Computed values

We ran BLYP on FeCoPdNi (Pmmm) (+3% uniaxial strain along [010], other dimensions held) and found that its magnetic moment is 1.4 μB per atom. Experiment gives unstrained Fe0.25Co0.25Ni0.25Pd0.25 (alloy, Fm-3m) a saturation moment per atom of 1.478 μB (magnetization isotherm at 50 K). We ran SCAN on Mo6AlGe (Pm-3, no. 200) (remark: doubtful: it includes the strain energy of another functional's geometry) and found that its formation energy is -0.2 eV per atom.